Calculated properties

r2SCAN meta-GGA run on CuMg14ZnO16 [Pmmm] finished: volume = 9.3 Å³ per atom
r2SCAN meta-GGA run on EuYbPd2Pb4 [Amm2] finished: volume = 25.3 Å³ per atom
r2SCAN meta-GGA run on Ca2Y3Pt4 [P21/c] finished: volume = 23.6 Å³ per atom
r2SCAN meta-GGA run on K6TlF12 [R-3] finished: volume = 19.5 Å³ per atom
r2SCAN+U run on ZnNpF6·3H2O [C2/c] finished: volume = 9.7 Å³ per atom
r2SCAN meta-GGA run on YCo4 [I4/mmm] finished: volume = 14.8 Å³ per atom
r2SCAN+rVV10 run on Na2TlInI6 [R3] finished: volume = 39.0 Å³ per atom
r2SCAN meta-GGA run on Sr6IrAg [P-31c] finished: volume = 44.4 Å³ per atom
r2SCAN+rVV10 run on C10H8N12O2Zn2 [C2/c] finished: volume = 10.0 Å³ per atom
r2SCAN meta-GGA run on Ba2SrO3 [Fddd] finished: volume = 19.9 Å³ per atom
r2SCAN+rVV10 run on C8H9CuF8N4Sb [P4/nmm] finished: volume = 10.1 Å³ per atom
r2SCAN meta-GGA run on K4AcPu3O12 [I4/mmm] finished: volume = 16.6 Å³ per atom
r2SCAN+U+rVV10 run on AgNiBr4 [P2/m] finished: volume = 25.2 Å³ per atom
r2SCAN meta-GGA run on MgAg12Zn6 [R-3] finished: volume = 16.3 Å³ per atom
r2SCAN meta-GGA run on Mg2CoIrAs2 [Ibam] finished: volume = 16.3 Å³ per atom
r2SCAN meta-GGA run on K8ThMo6O24 [P-1] finished: volume = 16.7 Å³ per atom [experiment: volume = 16.64 Å³/atom (293 K, diffraction)]
r2SCAN meta-GGA run on Ta3Mn2Rh [P4/mmm] finished: volume = 14.7 Å³ per atom
r2SCAN meta-GGA run on ordered Ti2Ga0.5Al0.5 [P4/mmm] finished: volume = 16.4 Å³ per atom
r2SCAN+U+rVV10 run on Cu3(SeO3)2Br2 [C2/m] finished: volume = 16.1 Å³ per atom
r2SCAN+rVV10 run on Sb2I2F11 [C2] finished: volume = 17.2 Å³ per atom
r2SCAN meta-GGA run on Ba2BN2Cl [I4132] finished: volume = 22.2 Å³ per atom
r2SCAN meta-GGA run on ferroelectric colemanite (CaB3O4(OH)3·H2O) finished: volume = 8.2 Å³ per atom [experiment: volume = 8.30 Å³/atom (diffraction)]
r2SCAN+rVV10 run on C14H9F3N4O [P-1] finished: volume = 9.8 Å³ per atom
r2SCAN meta-GGA run on ScPt2Al4 [Pnma] finished: volume = 16.6 Å³ per atom